Simulation summary

Within Boltzmann equation in PET-OMat, on a structure that the potential relaxed and DFT didn't, trigonal TaCrSiO6 (P-31c) (temperature: 300) is found to have an off-diagonal fraction κOD/κL at 300 K (phonon Boltzmann transport, MLFF) of 2.18 %, a Γ_4ph/Γ_total of heat-carrying modes (300 K, BTE, ML potential) of 2.5 %, a mean free path above which phonons carry half of the heat at 300 K (Boltzmann transport, machine-learned potential) of 80.5 nm, a lattice thermal conductivity along the a axis at 300 K from the Boltzmann transport equation with a machine learning interatomic potential of 18.53 W/m·K, a κ_lat along the b axis at 300 K from the phonon Boltzmann equation with a machine-learned potential of 18.53 W/m·K and a c-axis κ_lat at 300 K from Boltzmann transport with a machine-learned force field of 18.91 W/m·K.

Within Boltzmann equation in PET-MAD, on a structure that the potential relaxed and DFT didn't, AlTe (P63/mmc) (temperature: 300, grain: 50) is found to have an off-diagonal fraction κOD/κL at 300 K (phonon Boltzmann transport, MLFF) of 0.09 %, a Γ_4ph/Γ_total of heat-carrying modes (300 K, BTE, ML potential) of 11.6 %, a mean free path above which phonons carry half of the heat at 300 K (Boltzmann transport, machine-learned potential) of 166.2 nm, a lattice thermal conductivity along the a axis at 300 K from the Boltzmann transport equation with a machine learning interatomic potential of 29.38 W/m·K, a κ_lat along the b axis at 300 K from the phonon Boltzmann equation with a machine-learned potential of 29.38 W/m·K and a c-axis κ_lat at 300 K from Boltzmann transport with a machine-learned force field of 1.54 W/m·K.

orthorhombic LaSiP2H (Pca2_1) (temperature: 300) was studied in Boltzmann equation in PET-MAD, on a structure that the potential relaxed and DFT didn't, where its off-diagonal fraction κOD/κL at 300 K (phonon Boltzmann transport, MLFF) equals 1.66 %, its Γ_4ph/Γ_total of heat-carrying modes (300 K, BTE, ML potential) equals 5.3 %, its mean free path above which phonons carry half of the heat at 300 K (Boltzmann transport, machine-learned potential) equals 38.7 nm, its lattice thermal conductivity along the a axis at 300 K from the Boltzmann transport equation with a machine learning interatomic potential equals 7.77 W/m·K, its κ_lat along the b axis at 300 K from the phonon Boltzmann equation with a machine-learned potential equals 3.95 W/m·K and its c-axis κ_lat at 300 K from Boltzmann transport with a machine-learned force field equals 10.21 W/m·K.

Within Boltzmann equation in PET-MAD, on a structure that the potential relaxed and DFT didn't, hexagonal Y2O2S (P-3m1) (temperature: 300) is found to have an off-diagonal fraction κOD/κL at 300 K (phonon Boltzmann transport, MLFF) of 0.92 %, a Γ_4ph/Γ_total of heat-carrying modes (300 K, BTE, ML potential) of 3.9 %, a mean free path above which phonons carry half of the heat at 300 K (Boltzmann transport, machine-learned potential) of 42.4 nm, a lattice thermal conductivity along the a axis at 300 K from the Boltzmann transport equation with a machine learning interatomic potential of 15.44 W/m·K, a κ_lat along the b axis at 300 K from the phonon Boltzmann equation with a machine-learned potential of 15.44 W/m·K and a c-axis κ_lat at 300 K from Boltzmann transport with a machine-learned force field of 10.89 W/m·K.

Within Boltzmann equation in PET-OMat, on a structure that the potential relaxed and DFT didn't, monoclinic BiMnO3 (bismuth manganite) (C2/c) (temperature: 300) is found to have an off-diagonal fraction κOD/κL at 300 K (phonon Boltzmann transport, MLFF) of 33.99 %, a Γ_4ph/Γ_total of heat-carrying modes (300 K, BTE, ML potential) of 16.8 %, a mean free path above which phonons carry half of the heat at 300 K (Boltzmann transport, machine-learned potential) of 10.8 nm, a lattice thermal conductivity along the a axis at 300 K from the Boltzmann transport equation with a machine learning interatomic potential of 1.93 W/m·K, a κ_lat along the b axis at 300 K from the phonon Boltzmann equation with a machine-learned potential of 1.46 W/m·K and a c-axis κ_lat at 300 K from Boltzmann transport with a machine-learned force field of 1.39 W/m·K.

Within Boltzmann equation in PET-MAD, on a structure that the potential relaxed and DFT didn't, tetragonal BeMg3S4 (I-42m) (temperature: 300) is found to have an off-diagonal fraction κOD/κL at 300 K (phonon Boltzmann transport, MLFF) of 0.81 %, a Γ_4ph/Γ_total of heat-carrying modes (300 K, BTE, ML potential) of 7.9 %, a mean free path above which phonons carry half of the heat at 300 K (Boltzmann transport, machine-learned potential) of 99.9 nm, a lattice thermal conductivity along the a axis at 300 K from the Boltzmann transport equation with a machine learning interatomic potential of 27.97 W/m·K, a κ_lat along the b axis at 300 K from the phonon Boltzmann equation with a machine-learned potential of 27.97 W/m·K and a c-axis κ_lat at 300 K from Boltzmann transport with a machine-learned force field of 25.90 W/m·K.

TiO2 (Pnma) (temperature: 300) was studied in Boltzmann equation in PET-MAD, on a structure that the potential relaxed and DFT didn't, where its off-diagonal fraction κOD/κL at 300 K (phonon Boltzmann transport, MLFF) equals 11.27 %, its Γ_4ph/Γ_total of heat-carrying modes (300 K, BTE, ML potential) equals 12.1 %, its mean free path above which phonons carry half of the heat at 300 K (Boltzmann transport, machine-learned potential) equals 13.2 nm, its lattice thermal conductivity along the a axis at 300 K from the Boltzmann transport equation with a machine learning interatomic potential equals 4.42 W/m·K, its κ_lat along the b axis at 300 K from the phonon Boltzmann equation with a machine-learned potential equals 9.47 W/m·K and its c-axis κ_lat at 300 K from Boltzmann transport with a machine-learned force field equals 4.21 W/m·K. In the lab, TiO2 (rutile, P42/mnm) shows a thermal conductivity of 8.79 W/(m K) (single crystal, in the basal plane, 291 K) and a thermal conductivity of 10 W/(m K) (along c, 300 K).

Within Boltzmann equation in PET-MAD, on a structure that the potential relaxed and DFT didn't, YOH (F-43m) (temperature: 300) is found to have an off-diagonal fraction κOD/κL at 300 K (phonon Boltzmann transport, MLFF) of 0.31 %, a Γ_4ph/Γ_total of heat-carrying modes (300 K, BTE, ML potential) of 3.9 %, a mean free path above which phonons carry half of the heat at 300 K (Boltzmann transport, machine-learned potential) of 64.4 nm, a lattice thermal conductivity along the a axis at 300 K from the Boltzmann transport equation with a machine learning interatomic potential of 32.94 W/m·K, a κ_lat along the b axis at 300 K from the phonon Boltzmann equation with a machine-learned potential of 32.94 W/m·K and a c-axis κ_lat at 300 K from Boltzmann transport with a machine-learned force field of 32.94 W/m·K.

monoclinic Ga2AgSi2As5 (C2) (temperature: 300, grain: 50) was studied in Boltzmann equation in PET-MAD, on a structure that the potential relaxed and DFT didn't, where its off-diagonal fraction κOD/κL at 300 K (phonon Boltzmann transport, MLFF) equals 1.41 %, its Γ_4ph/Γ_total of heat-carrying modes (300 K, BTE, ML potential) equals 9.4 %, its mean free path above which phonons carry half of the heat at 300 K (Boltzmann transport, machine-learned potential) equals 161.4 nm, its lattice thermal conductivity along the a axis at 300 K from the Boltzmann transport equation with a machine learning interatomic potential equals 6.39 W/m·K, its κ_lat along the b axis at 300 K from the phonon Boltzmann equation with a machine-learned potential equals 5.84 W/m·K and its c-axis κ_lat at 300 K from Boltzmann transport with a machine-learned force field equals 6.51 W/m·K.

Within Boltzmann equation in PET-OMat, on a structure that the potential relaxed and DFT didn't, rhombohedral VCuO2 (R-3m) (temperature: 300) is found to have an off-diagonal fraction κOD/κL at 300 K (phonon Boltzmann transport, MLFF) of 1.15 %, a Γ_4ph/Γ_total of heat-carrying modes (300 K, BTE, ML potential) of 17.1 %, a mean free path above which phonons carry half of the heat at 300 K (Boltzmann transport, machine-learned potential) of 17.5 nm, a lattice thermal conductivity along the a axis at 300 K from the Boltzmann transport equation with a machine learning interatomic potential of 13.13 W/m·K, a κ_lat along the b axis at 300 K from the phonon Boltzmann equation with a machine-learned potential of 13.13 W/m·K and a c-axis κ_lat at 300 K from Boltzmann transport with a machine-learned force field of 23.08 W/m·K.

Within Boltzmann equation in PET-MAD, on a structure that the potential relaxed and DFT didn't, orthorhombic GaIrSi (Aea2) (temperature: 300) is found to have an off-diagonal fraction κOD/κL at 300 K (phonon Boltzmann transport, MLFF) of 6.00 %, a Γ_4ph/Γ_total of heat-carrying modes (300 K, BTE, ML potential) of 3.0 %, a mean free path above which phonons carry half of the heat at 300 K (Boltzmann transport, machine-learned potential) of 45.3 nm, a lattice thermal conductivity along the a axis at 300 K from the Boltzmann transport equation with a machine learning interatomic potential of 4.32 W/m·K, a κ_lat along the b axis at 300 K from the phonon Boltzmann equation with a machine-learned potential of 4.58 W/m·K and a c-axis κ_lat at 300 K from Boltzmann transport with a machine-learned force field of 4.30 W/m·K.

Within Boltzmann equation in PET-MAD, on a structure that the potential relaxed and DFT didn't, rhombohedral Ga3ZnKP4 (R3m) (temperature: 300) is found to have an off-diagonal fraction κOD/κL at 300 K (phonon Boltzmann transport, MLFF) of 2.05 %, a Γ_4ph/Γ_total of heat-carrying modes (300 K, BTE, ML potential) of 16.2 %, a mean free path above which phonons carry half of the heat at 300 K (Boltzmann transport, machine-learned potential) of 33.6 nm, a lattice thermal conductivity along the a axis at 300 K from the Boltzmann transport equation with a machine learning interatomic potential of 11.04 W/m·K, a κ_lat along the b axis at 300 K from the phonon Boltzmann equation with a machine-learned potential of 11.04 W/m·K and a c-axis κ_lat at 300 K from Boltzmann transport with a machine-learned force field of 1.74 W/m·K.

Within Boltzmann equation in PET-MAD, on a structure that the potential relaxed and DFT didn't, rhombohedral W2HfBa4O12 (R-3m) (temperature: 300) is found to have an off-diagonal fraction κOD/κL at 300 K (phonon Boltzmann transport, MLFF) of 11.90 %, a Γ_4ph/Γ_total of heat-carrying modes (300 K, BTE, ML potential) of 7.2 %, a mean free path above which phonons carry half of the heat at 300 K (Boltzmann transport, machine-learned potential) of 13.0 nm, a lattice thermal conductivity along the a axis at 300 K from the Boltzmann transport equation with a machine learning interatomic potential of 3.94 W/m·K, a κ_lat along the b axis at 300 K from the phonon Boltzmann equation with a machine-learned potential of 3.94 W/m·K and a c-axis κ_lat at 300 K from Boltzmann transport with a machine-learned force field of 2.46 W/m·K.

monoclinic TiPt2O6 (C2/m) (temperature: 300) was studied in Boltzmann equation in PET-MAD, on a structure that the potential relaxed and DFT didn't, where its off-diagonal fraction κOD/κL at 300 K (phonon Boltzmann transport, MLFF) equals 1.12 %, its Γ_4ph/Γ_total of heat-carrying modes (300 K, BTE, ML potential) equals 5.1 %, its mean free path above which phonons carry half of the heat at 300 K (Boltzmann transport, machine-learned potential) equals 99.6 nm, its lattice thermal conductivity along the a axis at 300 K from the Boltzmann transport equation with a machine learning interatomic potential equals 19.82 W/m·K, its κ_lat along the b axis at 300 K from the phonon Boltzmann equation with a machine-learned potential equals 50.57 W/m·K and its c-axis κ_lat at 300 K from Boltzmann transport with a machine-learned force field equals 14.97 W/m·K.

Within Boltzmann equation in PET-MAD, on a structure that the potential relaxed and DFT didn't, HgCdS2 (I-42d) (temperature: 300, grain: 50) is found to have an off-diagonal fraction κOD/κL at 300 K (phonon Boltzmann transport, MLFF) of 23.54 %, a Γ_4ph/Γ_total of heat-carrying modes (300 K, BTE, ML potential) of 37.4 %, a mean free path above which phonons carry half of the heat at 300 K (Boltzmann transport, machine-learned potential) of 5.4 nm, a lattice thermal conductivity along the a axis at 300 K from the Boltzmann transport equation with a machine learning interatomic potential of 0.60 W/m·K, a κ_lat along the b axis at 300 K from the phonon Boltzmann equation with a machine-learned potential of 0.60 W/m·K and a c-axis κ_lat at 300 K from Boltzmann transport with a machine-learned force field of 0.66 W/m·K.

Within Boltzmann equation in PET-MAD, on a structure that the potential relaxed and DFT didn't, tetragonal MgTa2O6 (magnesium tantalate) (P4_2/mnm) (temperature: 300) is found to have an off-diagonal fraction κOD/κL at 300 K (phonon Boltzmann transport, MLFF) of 17.03 %, a Γ_4ph/Γ_total of heat-carrying modes (300 K, BTE, ML potential) of 15.2 %, a mean free path above which phonons carry half of the heat at 300 K (Boltzmann transport, machine-learned potential) of 7.0 nm, a lattice thermal conductivity along the a axis at 300 K from the Boltzmann transport equation with a machine learning interatomic potential of 3.70 W/m·K, a κ_lat along the b axis at 300 K from the phonon Boltzmann equation with a machine-learned potential of 3.70 W/m·K and a c-axis κ_lat at 300 K from Boltzmann transport with a machine-learned force field of 3.81 W/m·K.

PtS (P42/mmc) (temperature: 300) was studied in Boltzmann equation in PET-MAD, on a structure that the potential relaxed and DFT didn't, where its off-diagonal fraction κOD/κL at 300 K (phonon Boltzmann transport, MLFF) equals 0.00 %, its Γ_4ph/Γ_total of heat-carrying modes (300 K, BTE, ML potential) equals 11.0 %, its mean free path above which phonons carry half of the heat at 300 K (Boltzmann transport, machine-learned potential) equals 155.7 nm, its lattice thermal conductivity along the a axis at 300 K from the Boltzmann transport equation with a machine learning interatomic potential equals 62.73 W/m·K, its κ_lat along the b axis at 300 K from the phonon Boltzmann equation with a machine-learned potential equals 62.73 W/m·K and its c-axis κ_lat at 300 K from Boltzmann transport with a machine-learned force field equals 54.39 W/m·K.

AgMg4V3O12 (I-42d) (temperature: 300) was studied in Boltzmann equation in PET-MAD, on a structure that the potential relaxed and DFT didn't, where its off-diagonal fraction κOD/κL at 300 K (phonon Boltzmann transport, MLFF) equals 25.90 %, its Γ_4ph/Γ_total of heat-carrying modes (300 K, BTE, ML potential) equals 3.9 %, its mean free path above which phonons carry half of the heat at 300 K (Boltzmann transport, machine-learned potential) equals 32.4 nm, its lattice thermal conductivity along the a axis at 300 K from the Boltzmann transport equation with a machine learning interatomic potential equals 3.35 W/m·K, its κ_lat along the b axis at 300 K from the phonon Boltzmann equation with a machine-learned potential equals 3.35 W/m·K and its c-axis κ_lat at 300 K from Boltzmann transport with a machine-learned force field equals 2.35 W/m·K.

Within Boltzmann equation in PET-MAD, on a structure that the potential relaxed and DFT didn't, Na4WO5 (P41) (temperature: 300) is found to have an off-diagonal fraction κOD/κL at 300 K (phonon Boltzmann transport, MLFF) of 23.69 %, a Γ_4ph/Γ_total of heat-carrying modes (300 K, BTE, ML potential) of 6.4 %, a mean free path above which phonons carry half of the heat at 300 K (Boltzmann transport, machine-learned potential) of 48.9 nm, a lattice thermal conductivity along the a axis at 300 K from the Boltzmann transport equation with a machine learning interatomic potential of 2.08 W/m·K, a κ_lat along the b axis at 300 K from the phonon Boltzmann equation with a machine-learned potential of 2.08 W/m·K and a c-axis κ_lat at 300 K from Boltzmann transport with a machine-learned force field of 2.75 W/m·K.

Gd2Sn2O7 (Fd-3m) (temperature: 300) was studied in Boltzmann equation in PET-OMat, on a structure that the potential relaxed and DFT didn't, where its off-diagonal fraction κOD/κL at 300 K (phonon Boltzmann transport, MLFF) equals 16.66 %, its Γ_4ph/Γ_total of heat-carrying modes (300 K, BTE, ML potential) equals 11.5 %, its mean free path above which phonons carry half of the heat at 300 K (Boltzmann transport, machine-learned potential) equals 30.2 nm, its lattice thermal conductivity along the a axis at 300 K from the Boltzmann transport equation with a machine learning interatomic potential equals 3.04 W/m·K, its κ_lat along the b axis at 300 K from the phonon Boltzmann equation with a machine-learned potential equals 3.04 W/m·K and its c-axis κ_lat at 300 K from Boltzmann transport with a machine-learned force field equals 3.04 W/m·K.

Within Boltzmann equation in PET-MAD, on a structure that the potential relaxed and DFT didn't, CsK2ScTe3 (C2/m) (temperature: 300) is found to have an off-diagonal fraction κOD/κL at 300 K (phonon Boltzmann transport, MLFF) of 30.94 %, a Γ_4ph/Γ_total of heat-carrying modes (300 K, BTE, ML potential) of 29.7 %, a mean free path above which phonons carry half of the heat at 300 K (Boltzmann transport, machine-learned potential) of 4.9 nm, a lattice thermal conductivity along the a axis at 300 K from the Boltzmann transport equation with a machine learning interatomic potential of 0.37 W/m·K, a κ_lat along the b axis at 300 K from the phonon Boltzmann equation with a machine-learned potential of 0.22 W/m·K and a c-axis κ_lat at 300 K from Boltzmann transport with a machine-learned force field of 0.30 W/m·K.

Within Boltzmann equation in PET-MAD, on a structure that the potential relaxed and DFT didn't, HgGa2GeP4 (I-42m) (temperature: 300, grain: 50) is found to have an off-diagonal fraction κOD/κL at 300 K (phonon Boltzmann transport, MLFF) of 0.57 %, a Γ_4ph/Γ_total of heat-carrying modes (300 K, BTE, ML potential) of 14.7 %, a mean free path above which phonons carry half of the heat at 300 K (Boltzmann transport, machine-learned potential) of 125.7 nm, a lattice thermal conductivity along the a axis at 300 K from the Boltzmann transport equation with a machine learning interatomic potential of 12.62 W/m·K, a κ_lat along the b axis at 300 K from the phonon Boltzmann equation with a machine-learned potential of 12.62 W/m·K and a c-axis κ_lat at 300 K from Boltzmann transport with a machine-learned force field of 10.39 W/m·K.

Within Boltzmann equation in PET-MAD, on a structure that the potential relaxed and DFT didn't, cubic SnSe2 (tin diselenide) (Fd-3m) (temperature: 300) is found to have an off-diagonal fraction κOD/κL at 300 K (phonon Boltzmann transport, MLFF) of 7.00 %, a Γ_4ph/Γ_total of heat-carrying modes (300 K, BTE, ML potential) of 4.0 %, a mean free path above which phonons carry half of the heat at 300 K (Boltzmann transport, machine-learned potential) of 54.3 nm, a lattice thermal conductivity along the a axis at 300 K from the Boltzmann transport equation with a machine learning interatomic potential of 3.58 W/m·K, a κ_lat along the b axis at 300 K from the phonon Boltzmann equation with a machine-learned potential of 3.58 W/m·K and a c-axis κ_lat at 300 K from Boltzmann transport with a machine-learned force field of 3.58 W/m·K. When SnSe2 (P-3m1) is measured, the thermal conductivity is 6.9 W/(m K) (single crystal, in the basal plane, 300 K, laser flash) and the thermal conductivity is 0.9 W/(m K) (single crystal, along c, 300 K, laser flash).

Within Boltzmann equation in PET-OMat, on a structure that the potential relaxed and DFT didn't, cubic CrLu3O6 (Ia-3) (temperature: 300) is found to have an off-diagonal fraction κOD/κL at 300 K (phonon Boltzmann transport, MLFF) of 5.33 %, a Γ_4ph/Γ_total of heat-carrying modes (300 K, BTE, ML potential) of 2.2 %, a mean free path above which phonons carry half of the heat at 300 K (Boltzmann transport, machine-learned potential) of 104.2 nm, a lattice thermal conductivity along the a axis at 300 K from the Boltzmann transport equation with a machine learning interatomic potential of 9.63 W/m·K, a κ_lat along the b axis at 300 K from the phonon Boltzmann equation with a machine-learned potential of 9.63 W/m·K and a c-axis κ_lat at 300 K from Boltzmann transport with a machine-learned force field of 9.63 W/m·K.

tetragonal BeLi6Cl8 (P-42m) (temperature: 300) was studied in Boltzmann equation in PET-MAD, on a structure that the potential relaxed and DFT didn't, where its off-diagonal fraction κOD/κL at 300 K (phonon Boltzmann transport, MLFF) equals 10.00 %, its Γ_4ph/Γ_total of heat-carrying modes (300 K, BTE, ML potential) equals 16.0 %, its mean free path above which phonons carry half of the heat at 300 K (Boltzmann transport, machine-learned potential) equals 16.3 nm, its lattice thermal conductivity along the a axis at 300 K from the Boltzmann transport equation with a machine learning interatomic potential equals 2.42 W/m·K, its κ_lat along the b axis at 300 K from the phonon Boltzmann equation with a machine-learned potential equals 2.42 W/m·K and its c-axis κ_lat at 300 K from Boltzmann transport with a machine-learned force field equals 2.79 W/m·K.

cubic AlF3 (aluminum fluoride) (Fd-3m) (temperature: 300) was studied in Boltzmann equation in PET-MAD, on a structure that the potential relaxed and DFT didn't, where its off-diagonal fraction κOD/κL at 300 K (phonon Boltzmann transport, MLFF) equals 6.17 %, its Γ_4ph/Γ_total of heat-carrying modes (300 K, BTE, ML potential) equals 3.5 %, its mean free path above which phonons carry half of the heat at 300 K (Boltzmann transport, machine-learned potential) equals 42.2 nm, its lattice thermal conductivity along the a axis at 300 K from the Boltzmann transport equation with a machine learning interatomic potential equals 13.43 W/m·K, its κ_lat along the b axis at 300 K from the phonon Boltzmann equation with a machine-learned potential equals 13.43 W/m·K and its c-axis κ_lat at 300 K from Boltzmann transport with a machine-learned force field equals 13.43 W/m·K. When AlF3 (phase not stated) is measured, the thermal conductivity is 0.31 W/(m K) (cross-plane, 0.194-0.544 um film on sapphire).

Within Boltzmann equation in PET-MAD, on a structure that the potential relaxed and DFT didn't, tetragonal ZrGeO4 (zirconium germanate) (I4_1/a) (temperature: 300, grain: 20) is found to have an off-diagonal fraction κOD/κL at 300 K (phonon Boltzmann transport, MLFF) of 3.23 %, a Γ_4ph/Γ_total of heat-carrying modes (300 K, BTE, ML potential) of 2.1 %, a mean free path above which phonons carry half of the heat at 300 K (Boltzmann transport, machine-learned potential) of 31.9 nm, a lattice thermal conductivity along the a axis at 300 K from the Boltzmann transport equation with a machine learning interatomic potential of 15.02 W/m·K, a κ_lat along the b axis at 300 K from the phonon Boltzmann equation with a machine-learned potential of 15.02 W/m·K and a c-axis κ_lat at 300 K from Boltzmann transport with a machine-learned force field of 8.77 W/m·K.

Within Boltzmann equation in PET-MAD, on a structure that the potential relaxed and DFT didn't, YAsO4 (I41/a) (temperature: 300) is found to have an off-diagonal fraction κOD/κL at 300 K (phonon Boltzmann transport, MLFF) of 2.39 %, a Γ_4ph/Γ_total of heat-carrying modes (300 K, BTE, ML potential) of 2.7 %, a mean free path above which phonons carry half of the heat at 300 K (Boltzmann transport, machine-learned potential) of 29.5 nm, a lattice thermal conductivity along the a axis at 300 K from the Boltzmann transport equation with a machine learning interatomic potential of 13.50 W/m·K, a κ_lat along the b axis at 300 K from the phonon Boltzmann equation with a machine-learned potential of 13.50 W/m·K and a c-axis κ_lat at 300 K from Boltzmann transport with a machine-learned force field of 8.00 W/m·K.

triclinic Be4HgI10 (P1) (temperature: 300) was studied in Boltzmann equation in PET-MAD, on a structure that the potential relaxed and DFT didn't, where its off-diagonal fraction κOD/κL at 300 K (phonon Boltzmann transport, MLFF) equals 27.00 %, its Γ_4ph/Γ_total of heat-carrying modes (300 K, BTE, ML potential) equals 21.0 %, its mean free path above which phonons carry half of the heat at 300 K (Boltzmann transport, machine-learned potential) equals 14.4 nm, its lattice thermal conductivity along the a axis at 300 K from the Boltzmann transport equation with a machine learning interatomic potential equals 0.17 W/m·K, its κ_lat along the b axis at 300 K from the phonon Boltzmann equation with a machine-learned potential equals 0.22 W/m·K and its c-axis κ_lat at 300 K from Boltzmann transport with a machine-learned force field equals 0.23 W/m·K.

trigonal GaZnLaP2O (P-3m1) (temperature: 300) was studied in Boltzmann equation in PET-MAD, on a structure that the potential relaxed and DFT didn't, where its off-diagonal fraction κOD/κL at 300 K (phonon Boltzmann transport, MLFF) equals 1.97 %, its Γ_4ph/Γ_total of heat-carrying modes (300 K, BTE, ML potential) equals 12.3 %, its mean free path above which phonons carry half of the heat at 300 K (Boltzmann transport, machine-learned potential) equals 29.4 nm, its lattice thermal conductivity along the a axis at 300 K from the Boltzmann transport equation with a machine learning interatomic potential equals 10.73 W/m·K, its κ_lat along the b axis at 300 K from the phonon Boltzmann equation with a machine-learned potential equals 10.73 W/m·K and its c-axis κ_lat at 300 K from Boltzmann transport with a machine-learned force field equals 1.23 W/m·K.

Within Boltzmann equation in PET-MAD, on a structure that the potential relaxed and DFT didn't, YBO3 (R-3c) (temperature: 300, grain: 20) is found to have an off-diagonal fraction κOD/κL at 300 K (phonon Boltzmann transport, MLFF) of 5.47 %, a Γ_4ph/Γ_total of heat-carrying modes (300 K, BTE, ML potential) of 7.2 %, a mean free path above which phonons carry half of the heat at 300 K (Boltzmann transport, machine-learned potential) of 14.5 nm, a lattice thermal conductivity along the a axis at 300 K from the Boltzmann transport equation with a machine learning interatomic potential of 6.70 W/m·K, a κ_lat along the b axis at 300 K from the phonon Boltzmann equation with a machine-learned potential of 6.70 W/m·K and a c-axis κ_lat at 300 K from Boltzmann transport with a machine-learned force field of 7.25 W/m·K.

orthorhombic Al3AsTe3 (Amm2) (temperature: 300) was studied in Boltzmann equation in PET-MAD, on a structure that the potential relaxed and DFT didn't, where its off-diagonal fraction κOD/κL at 300 K (phonon Boltzmann transport, MLFF) equals 1.00 %, its Γ_4ph/Γ_total of heat-carrying modes (300 K, BTE, ML potential) equals 11.0 %, its mean free path above which phonons carry half of the heat at 300 K (Boltzmann transport, machine-learned potential) equals 28.9 nm, its lattice thermal conductivity along the a axis at 300 K from the Boltzmann transport equation with a machine learning interatomic potential equals 7.48 W/m·K, its κ_lat along the b axis at 300 K from the phonon Boltzmann equation with a machine-learned potential equals 3.25 W/m·K and its c-axis κ_lat at 300 K from Boltzmann transport with a machine-learned force field equals 2.34 W/m·K.